Task: estimate the HSEsol result for the (100) surface of InGa4As5 in Imm2 (4.1 Å film).
Answer: theoretical E$_{g}$ 2.21 eV
As measured, Ga0.8In0.2As (alloy, F-43m) has a band gap of 1.13 eV (film, 300 K, direct; epitaxial single crystal on (100) GaAs, n = 1e17-1e18 cm-3, electroreflectance).

Q: What does GLLB-SC give for BaSeS in Cc, #9?
A: The theoretical E$_{g}$ is 2.04 eV.

Q: What does HSEsol give for Ca$_{2}$ZnN$_{2}$ in I4/mmm, #139?
A: The theoretical E$_{g}$ is 1.63 eV.
In experiments on Ca2ZnN2 (I4/mmm), the band gap is 1.6 eV (crystalline Ca2ZnN2, powder).

Task: estimate the GLLB-SC result for a sheet of WMo2S6 in Cm (1 layer).
Answer: theoretical E$_{g}$ 2.32 eV

Q: What does PBEsol give for an anatase-type ZrO$_{2}$(001) slab in I4$_{1}$/amd, #141 (5.4 Å film)?
A: The theoretical E$_{g}$ is 3.48 eV.
Experimentally, bulk ZrO2 (phase not stated) has a band gap of 5.6 eV (nominal reported gap).

Q: What does HSE06 give for Ge$_{3}$Sb$_{2}$SeS$_{2}$Te$_{3}$ in Cm, #8?
A: The theoretical E$_{g}$ is 0.62 eV.

Q: What does HSE06@PBE give for Mg$_{2}$SnGeO$_{6}$ in Cm, #8?
A: The theoretical E$_{g}$ is 2.02 eV.

Task: estimate the HSE06 result for a two-dimensional (2D) nanosheet of PbGeSe$_{2}$.
Answer: theoretical E$_{g}$ 1.59 eV

Q: What does PBE give for Si$_{2}$SnGe in Cm, #8?
A: The theoretical E$_{g}$ is 0.23 eV.

Task: estimate the optB88-vdW result for a Ru$_{3}$Ga(0001) slab in P6$_{3}$/mmc, #194 (6.5 Å film).
Answer: theoretical E$_{g}$ 0.00 eV

Q: What does PBEsol give for a Ti$_{3}$Sn$_{2}$Sb$_{2}$(001) slab in C2/m, #12 (16.1 Å film)?
A: The theoretical E$_{g}$ is 0.00 eV.

Q: What does PBE give for a Ru$_{2}$CuAl(100) slab in Pmn2$_{1}$, #31 (4.3 Å film)?
A: The theoretical E$_{g}$ is 0.00 eV.

Task: estimate the optB88-vdW result for a HfGeO$_{4}$(100) slab in Cmmm, #65 (13.1 Å film).
Answer: theoretical E$_{g}$ 0.86 eV

Q: What does PBEsol give for a Li$_{4}$BaP$_{2}$(110) slab in I4$_{1}$/amd, #141 (4.9 Å film)?
A: The theoretical E$_{g}$ is 0.00 eV.

Task: estimate the PBE+D3(BJ) result for a free-standing 2D crystal of AlCl₃ in C2/m (1 monolayer).
Answer: theoretical E$_{g}$ 5.55 eV

Task: estimate the LDA result for L10 FeNi in P4/mmm, #123.
Answer: theoretical E$_{g}$ 0.00 eV